DFT results

HfZrGe2O8 (I-4, tetragonal), (001) in-plane biaxial strain of -2% | HSE06@PBE | calculated VBM–CBM gap 6.13 eV
LaGaSc2O6 (R3, rhombohedral), fixed LaGaAl2O6 cell | PBE | calculated VBM–CBM gap 4.54 eV
Ga4P3As (Amm2) | HSE06 | calculated VBM–CBM gap 2.06 eV [lab value: GaP0.75As0.25 (alloy, F-43m): band gap = 2.12 eV (300 K, indirect, single-crystal epitaxial film, optical measurement)]
rock-salt CaTe (Fm-3m), -1% uniaxial strain along [001] | HSE06@PBE | calculated VBM–CBM gap 2.30 eV [lab value: unstrained CaTe (Fm-3m): optical gap = 4.1 eV]
Pt4SiGe (P-6m2) | revPBE | calculated VBM–CBM gap 0.00 eV
SrGa2S4 (Cccm, orthorhombic) | PBEsol | calculated VBM–CBM gap 2.58 eV [lab value: SrGa2S4 (orthorhombic, Fddd): band gap = 4.4 eV]
Na2PtC2 (P-3m1) | HSE06@PBE | calculated VBM–CBM gap 1.04 eV
Bi3SbTe6, sheet, in-plane strain: -3%, biaxial | PBE+D3(BJ) | calculated VBM–CBM gap 1.08 eV
PbGe (P63mc, hexagonal), (11-20) in-plane biaxial strain of +1.5%, no out-of-plane cell relaxation | LDA (VWN) | calculated VBM–CBM gap 0.00 eV
zinc-blende SiC | HSE03 | calculated VBM–CBM gap 2.03 eV [lab value: band gap = 2.2 eV (3C, 298 K)]
Ga3Al2As4Sb (R3m, rhombohedral), (0001) in-plane biaxial strain of +1.6% | PBE+D3(BJ) | calculated VBM–CBM gap 0.00 eV
PtS2 (P-3m1) | r2SCAN+rVV10 (remark: doubtful: so small a gap may close between the k-points) | calculated VBM–CBM gap 0.09 eV [lab value: band gap = 0.95 eV]
GeSiO4 (F-43m), on the lattice of HfSiO4 | GW (G0W0 from PBE) | calculated VBM–CBM gap 3.74 eV
WMoO6 (Imma, orthorhombic), (100) in-plane biaxial strain of +1%, no out-of-plane cell relaxation | PBE0@PBE | calculated VBM–CBM gap 2.37 eV
WCrO4 (Cmmm, orthorhombic), +1.5% uniaxial deformation along [001] | LAK | calculated VBM–CBM gap 0.00 eV
LiNbO2 (P63/mmc), +0.5% biaxial strain in the (0001) plane | GW (G0W0 from PBE) (remark: doubtful: the step to a band edge, which was taken from another method's bands, may not hold here) | calculated VBM–CBM gap 2.36 eV